Calculated properties

Formula & Space group & System & Functional & Remark & Result & experimental value \\
\hline
monoclinic WCs$_2$O$_2$F$_4$ & C2/m & - & MACE-MPA-0+D3(BJ) (machine-learned potential) & - & volume 20.3 Å³/atom & - \\
In4Al4AsP5Sb2 & P1 & - & HISS & - & computed bandgap 1.30 eV & - \\
RbMgCrF6 & P312 & (11-20) surface, 7.8 Å film & HSE06 & - & avg. NN distance r$_{NN}$ 1.963 Å; distance between the top and bottom atomic planes of the slab 7.436 Å; smallest interatomic separation 1.803 Å & - \\
CaRuGa2 & Pnma & (100) surface, 11.0 Å film & PBEsol & - & DOS near E$_F$ (about ±0.2 eV) 0.549 states/eV per atom & - \\
monoclinic Ga$_3$InN$_2$As$_2$ & Pm & As$_\text{N}^{0}$ center (next to 3 Ga and 1 In), 32-atom supercell, elemental reference states & r²SCAN+SOC & doubtful: it includes the strain energy of another functional's geometry & energy of formation -0.99 eV & - \\
L10 PtNi & - & Ti$_\text{Ni}$ center, 1 in every 16 substituted & r2SCAN & - & DOS near E$_F$ (about ±0.4 eV) 1.000 states/eV per atom; spin polarization near E$_F$ -58.53 %; total spin magnetic moment of the cell 18.3 Bohr magnetons; largest single-site spin moment (m$_{max}$) 0.973 Bohr magnetons & - \\
tetragonal GaIr$_2$LaGe & P4/nmm & Ga$_\text{i}^{0}$ center, 30-atom supercell, elemental reference states & BLYP & doubtful: it includes the strain energy of another functional's geometry & energy of formation 4.05 eV & - \\
FeCoNi & P4/mmm & - & MEAM (force field) & - & incompressibility 196 GPa & FeCoNi (alloy, Fm-3m): bulk modulus = 177 GPa (from single-crystal sound velocities) \\
Al$_5$Ni$_2$Pt$_2$Rh & - & slab model of the (110) surface, ~8 Å thick, indexed on the ordered crystal's axes, outermost Pt replaced by Co & HSE06 & doubtful & workfunction 4.78 eV & - \\
hexagonal AlNb$_4$C$_3$ & P6$_3$/mmc & Cd$_\text{Nb}$ center (3-fold site), dopant: Cd, 12.5% & r2SCAN & - & lattice constant a 3.158 Å; length of lattice vector c 24.66 Å; ⟨d$_{NN}$⟩ (dopant site, 3-fold coordination) 2.533 Å; lattice volume change on a per-atom basis 2.613 % & - \\
orthorhombic perovskite PbCsCl$_3$ & - & Al$_\text{Pb}$ center, dopant: Al, 12.5% & PBEsol & - & computed maximum gap around the Fermi energy 1.576 eV; computed highest occupied to lowest unoccupied eigenvalue gap 0.000 eV & - \\
Ga2GeS & I-42d & (110) surface, 4.0 Å film & HSE06 & - & electron affinity χ 3.42 eV & - \\
tetragonal CdCsAs(100) surface & P4/nmm & 6.9 Å thick layer & r2SCAN & - & computed minimum direct energy gap 0.679 eV & - \\
K2MnCl4Br2 & I4/mmm & - & r2SCAN & - & largest single-site spin moment (m$_{max}$) 3.063 Bohr magnetons & - \\
V3CoNi2 & P4/mmm & (110) surface, 3.5 Å film & HSE06 & - & computed bandgap 0.00 eV & - \\
hexagonal Au$_2$Nb & P6/mmm & - & r²SCAN+rVV10 & - & DOS near E$_F$ (about ±0.4 eV) 0.343 states/eV per atom & - \\
orthorhombic CoPtFe$_5$Mn & Amm2 & - & PBEsol & - & magnetic moment 2.24 μ_B/atom & - \\
trigonal AlIn$_2$N$_3$ & P$\bar{3}$m1 & - & r2SCAN & - & volume 11.2 Å³/atom & - \\
rhombohedral ZnGaInO$_4$ & R3m & Au$_\text{Zn}$ center, 1 in every 4 substituted & r²SCAN+rVV10 & - & total spin magnetic moment of the cell 1 Bohr magnetons; largest single-site spin moment (m$_{max}$) 0.477 Bohr magnetons & - \\
hexagonal ReO$_3$ & P6/mmm & - & PBEsol & - & volume 10.2 Å³/atom & ReO3 (Pm-3m): volume = 13.02 Å³/atom (diffraction) \\
AuInTe2 & - & sheet & HSE12 & - & computed maximum gap around the Fermi energy 2.786 eV; computed highest occupied to lowest unoccupied eigenvalue gap 2.786 eV & - \\
triclinic Sn$_2$Pb$_2$S$_3$Te & P$\bar{1}$ & - & PBEsol & doubtful: it relaxed to a cell whose proportions differ from the given one's by over 8% & Voigt–Reuss–Hill shear modulus 28.37 GPa; Young's modulus E in the Hill approximation 72.56 GPa; ν$_{VRH}$ 0.279; speed of sound (longitudinal, polycrystalline) 3.659 km/s; aggregate shear-wave velocity V$_S$ 2.027 km/s; Debye characteristic temperature from elastic data 226.0 K & - \\
tetragonal BiIn$_4$Ag$_{15}$ & P4/mmm & Va$_\text{Ag}^{0}$ center (site 2 of 6), 40-atom supercell, elemental reference states & SevenNet-l3i5 (machine-learned potential) & - & energy of formation 0.41 eV & - \\
tetragonal Ga$_2$In$_9$Mg & P4/mmm & Zn$_\text{Ga}$ center, 1 in every 4 substituted & r2SCAN & - & substitution energy E$_{sub}$ 0.17 eV & - \\
monoclinic Ru$_7$MnSi$_4$ & Cm & closely spaced impurity pair & PBEsol & - & DOS near E$_F$ (about ±0.4 eV) 0.788 states/eV per atom; spin polarization near E$_F$ -1.16 %; total spin magnetic moment of the cell 4.088 Bohr magnetons; largest single-site spin moment (m$_{max}$) 2.311 Bohr magnetons & - \\
tetragonal In$_3$Au$_2$Sb & P$\bar{4}$m2 & Zn$_\text{Au}$ center, 1 in every 8 substituted & r2SCAN & - & substitution energy E$_{sub}$ 0.76 eV & - \\
orthorhombic SnGa$_2$Ti$_5$ & Fmmm & Ge$_\text{Sn}$ center, 1 in every 4 substituted & HSE06 & - & DOS near E$_F$ (about ±0.4 eV) 0.694 states/eV per atom & - \\
chalcopyrite AgAlS2 & I-42d & Sn substituting for Ag, 1 in 8 & PBEsol & doubtful & total spin magnetic moment of the cell 0.298 Bohr magnetons; largest single-site spin moment (m$_{max}$) 0.056 Bohr magnetons & - \\
tetragonal GaZn$_2$AgS$_4$(100) surface & I$\bar{4}$2m & 11.0 Å thick layer & HISS & - & electron affinity χ 4.33 eV & - \\
monoclinic Sc$_2$Mg$_3$SiO$_8$ & Cm & - & SCAN+rVV10 & - & CBM effective mass 0.50 m_0 & - \\
tetragonal AgAu$_2$ & I4/mmm & Va$_\text{Ag}^{0}$ center, Ag-rich limit, 27-atom supercell & optPBE-vdW & doubtful: it includes the strain energy of another functional's geometry & energy of formation 0.44 eV & - \\
KIBr2 & R-3m & Te substituting for Br, 1 in 14 & HSE06 & - & substitution energy E$_{sub}$ 1.88 eV & - \\